Simulation summary

When rhombohedral Ti₂YLaO₆ [R32, rhombohedral] (at p = 8 GPa) is calculated with DFT (PBE), the lattice parameter a is 5.562 Å, the cell parameter along the c axis is 13.07 Å, the crystallographic density Dx is 5.969 g/cm³, the ⟨dNN⟩ is 2.057 Å and the mean distance d_avg of the 6 nearest atoms from the Ti site is 2.000 Å.

We ran DFT (PBEsol) on orthorhombic ordered Mg₀.₂₅Cd₀.₂₅Zn₀.₅O [Amm2, orthorhombic] ([010] axis strained uniaxially by -1.6%) and found that its lattice parameter a is 3.343 Å, its cell length b is 7.728 Å, its cell parameter along the c axis is 8.282 Å, its crystallographic density Dx is 5.145 g/cm³, its ⟨dNN⟩ is 1.987 Å and its shortest Cd nearest-neighbour distance is 2.119 Å.

When monoclinic VBiNa₄O₆ [C2/c, monoclinic] is calculated with PBE+U, the lattice parameter a is 11.23 Å, the cell length b is 9.864 Å, the cell parameter along the c axis is 5.585 Å and the lattice angle β of the conventional cell is 98.80 °.

We ran DFT (LDA) on monoclinic InSc₃YN₅ [Cm, monoclinic] ([010] axis strained uniaxially by +2.4%) and found that its lattice parameter a is 10.56 Å, its cell length b is 3.307 Å, its cell parameter along the c axis is 7.864 Å, its crystallographic density Dx is 5.659 g/cm³, its ⟨dNN⟩ is 2.207 Å and its shortest In nearest-neighbour distance is 2.280 Å.

We ran PBE+U on orthorhombic In₂NiSr₂O₆ [Cmce, orthorhombic] and found that its lattice parameter a is 5.299 Å, its cell length b is 21.85 Å and its cell parameter along the c axis is 5.671 Å.

As measured, FeTa2O6 (tapiolite (trirutile), P42/mnm) has a = 4.754, c = 9.228 Å. As measured, FeTa2O6 (tapiolite, P42/mnm) has a density of 7.9 g/cm³. We ran DFT (r2SCAN) on tapiolite iron(II) tantalate (FM state) and found that its lattice parameter a is 4.773 Å, its cell parameter along the c axis is 9.147 Å, its crystallographic density Dx is 8.186 g/cm³ and its ⟨dNN⟩ is 1.994 Å.

Experiment gives FeCo (phase not stated) a density of 8031 kg/m³. We ran DFT (PBEsol) on monoclinic FeCo [P2₁/m, monoclinic] and found that its lattice parameter a is 2.439 Å, its cell length b is 3.961 Å, its cell parameter along the c axis is 4.644 Å, its crystallographic density Dx is 8.638 g/cm³, its ⟨dNN⟩ is 2.402 Å and its lattice angle β of the conventional cell is 100.5 °.

When ScInN2 [P3m1] (-2% biaxial strain in the (0001) plane) is calculated with DFT (PBEsol), the lattice parameter a is 3.465 Å, the cell parameter along the c axis is 5.595 Å, the crystallographic density Dx is 5.359 g/cm³, the ⟨dNN⟩ is 2.099 Å, the shortest N nearest-neighbour distance is 2.086 Å and the longest N bond length in the first coordination shell is 2.170 Å.

Measurements on ZnS (P63mc) find a = 3.82, c = 50.08 Å (16-layer polytype, diffraction). Measurements on ZnS (wurtzite, P63mc) find a density of 4.1 g/cm³ (300 K). When hexagonal ZnS (zinc sulphide) [P6₃mc, hexagonal] is calculated with DFT (PBEsol), the lattice parameter a is 3.788 Å, the cell parameter along the c axis is 49.51 Å, the crystallographic density Dx is 4.209 g/cm³, the ⟨dNN⟩ is 2.320 Å, the shortest Zn nearest-neighbour distance is 2.319 Å and the longest Zn bond length in the first coordination shell is 2.324 Å.

We ran rev-vdW-DF2 on trigonal VHfS₄ [P3̄m1, trigonal] (-3.6% isotropic strain within the (0001) plane) and found that its lattice parameter a is 3.327 Å, its cell parameter along the c axis is 11.56 Å, its crystallographic density Dx is 5.362 g/cm³, its ⟨dNN⟩ is 2.433 Å, its shortest S nearest-neighbour distance is 2.379 Å and its longest S bond length in the first coordination shell is 2.487 Å.

We ran DFT (PBE) on tetragonal RuCuBaAs₂ [I4̄m2, tetragonal] ([001] axis strained uniaxially by +2%) and found that its lattice parameter a is 4.100 Å, its cell parameter along the c axis is 12.92 Å, its crystallographic density Dx is 6.907 g/cm³, its ⟨dNN⟩ is 2.654 Å, its shortest Ba nearest-neighbour distance is 3.458 Å and its longest Ba bond length in the first coordination shell is 4.577 Å.

We ran DFT (PBE) on MnFeNi2 [Pmmm] (-3.6% uniaxial strain along [001]) and found that its lattice parameter a is 2.603 Å, its cell length b is 3.524 Å, its cell parameter along the c axis is 5.078 Å, its crystallographic density Dx is 8.134 g/cm³, its ⟨dNN⟩ is 2.518 Å and its shortest Ni nearest-neighbour distance is 2.505 Å.

When trigonal VCuRbO₄ [P31c, trigonal] is calculated with PBE+U, the lattice parameter a is 5.534 Å and the cell parameter along the c axis is 9.583 Å.

We ran r²SCAN+rVV10 on orthorhombic ordered W₀.₅Mo₀.₅O₃ [Pmn2₁, orthorhombic] (+1% isotropic strain within the (010) plane) and found that its lattice parameter a is 3.758 Å, its cell length b is 13.58 Å, its cell parameter along the c axis is 3.871 Å, its crystallographic density Dx is 6.319 g/cm³, its ⟨dNN⟩ is 1.778 Å and its shortest O nearest-neighbour distance is 1.674 Å.

In the lab, SrKCO3F (P-6m2) shows a = 5.26, c = 4.696 Å. We ran DFT (PBE) on hexagonal SrKCO₃F [P6̄m2, hexagonal] and found that its lattice parameter a is 5.327 Å, its cell parameter along the c axis is 4.766 Å, its crystallographic density Dx is 2.916 g/cm³, its ⟨dNN⟩ is 1.850 Å, its shortest Sr nearest-neighbour distance is 2.383 Å and its longest Sr bond length in the first coordination shell is 2.674 Å.

We ran DFT (PBEsol) on tetragonal Ni₃CoFe₂Mn₂ [P4mm, tetragonal] (at p = 10 GPa) and found that its lattice parameter a is 2.392 Å, its cell parameter along the c axis is 14.03 Å, its crystallographic density Dx is 9.445 g/cm³, its ⟨dNN⟩ is 2.385 Å, its shortest Ni nearest-neighbour distance is 2.392 Å and its longest Ni bond length in the first coordination shell is 2.464 Å.

When Fe2PdNi [P4/mmm] (+3% biaxial strain in the (001) plane) is calculated with DFT (PBEsol), the lattice parameter a is 3.723 Å, the cell parameter along the c axis is 3.567 Å, the crystallographic density Dx is 9.296 g/cm³, the ⟨dNN⟩ is 2.578 Å, the shortest Fe nearest-neighbour distance is 2.578 Å and the longest Fe bond length in the first coordination shell is 2.633 Å.

As measured, Pr2O2Se (P-3m1) has a = 4.009, c = 7.031 Å (hexagonal La2O3 type) and a density of 6.65 g/cm³ (hexagonal). When trigonal Pr₂O₂Se (praseodymium oxyselenide) [P3̄m1, trigonal] is calculated with DFT (PBEsol), the lattice parameter a is 3.912 Å, the cell parameter along the c axis is 6.928 Å, the crystallographic density Dx is 7.106 g/cm³ and the ⟨dNN⟩ is 2.470 Å.

We ran DFT (PBE) on Ge5S2Se3 [R-3m] and found that its lattice parameter a is 3.941 Å, its cell parameter along the c axis is 48.23 Å, its crystallographic density Dx is 5.101 g/cm³ and its ⟨dNN⟩ is 2.771 Å.

When orthorhombic CrY₃O₆ [Cmc2₁, orthorhombic] is calculated with PBE+U, the lattice parameter a is 8.936 Å, the cell length b is 10.90 Å and the cell parameter along the c axis is 5.480 Å.

We ran DFT (PBE) on TaNbN2 [P-3m1] (+1.2% biaxial strain in the (0001) plane) and found that its lattice parameter a is 3.011 Å, its cell parameter along the c axis is 11.14 Å, its crystallographic density Dx is 11.47 g/cm³, its ⟨dNN⟩ is 2.222 Å, its shortest Nb nearest-neighbour distance is 2.222 Å and its longest Nb bond length in the first coordination shell is 2.235 Å.

When hexagonal MoNbN₂ [P6₃/mmc, hexagonal] (-1.5% isotropic strain within the (0001) plane) is calculated with DFT (PBE), the lattice parameter a is 2.845 Å, the cell parameter along the c axis is 11.65 Å, the crystallographic density Dx is 8.817 g/cm³, the ⟨dNN⟩ is 2.166 Å, the shortest N nearest-neighbour distance is 2.136 Å and the longest N bond length in the first coordination shell is 2.257 Å.

When Hf3ZrTi2N6 [Pm] (-1.5% biaxial strain in the (001) plane) is calculated with DFT (PBE), the lattice parameter a is 5.390 Å, the cell length b is 3.110 Å, the cell parameter along the c axis is 7.824 Å, the crystallographic density Dx is 10.21 g/cm³, the ⟨dNN⟩ is 2.188 Å and the shortest Ti nearest-neighbour distance is 2.164 Å.

When Pb5S4Se [C2/m] (-1.5% biaxial strain in the (001) plane) is calculated with DFT (r2SCAN), the lattice parameter a is 13.89 Å, the cell length b is 4.190 Å, the cell parameter along the c axis is 10.55 Å, the crystallographic density Dx is 7.732 g/cm³, the ⟨dNN⟩ is 2.967 Å and the shortest S nearest-neighbour distance is 2.954 Å.